Sc$_{2}$In$_{2}$AlN$_{5}$ (R3m) was studied in PET-OMAD-S+D3(BJ) (machine-learned potential), where its formation energy equals -1.10 eV atom⁻¹.
Sc$_{3}$InAl$_{2}$N$_{6}$ (C2) (-2% [001] uniaxial strain) was studied in DFT-PBEsol, where its direction-averaged hole mass m$_{h}$ (harmonic mean) equals 0.519 m₀, its strain energy per atom equals 5.286 meV/atom and its applied uniaxial stress (σ > 0 for tension) equals -7.982 GPa.
WSSe (P-3m1) (-1.5% uniaxial strain along [11-20]) was studied in PBE+D3(BJ), where its computed band gap equals 0.73 eV. In the lab, WSSe (P3m1) shows an optical gap of 1.84 eV (film, 1 layer, photoluminescence band centre).
TiWN$_{2}$ (P$\bar{6}$m2) was studied in PW91 (remark: doubtful: it includes the strain energy of another functional's geometry), where its formation energy equals -1.13 eV atom⁻¹.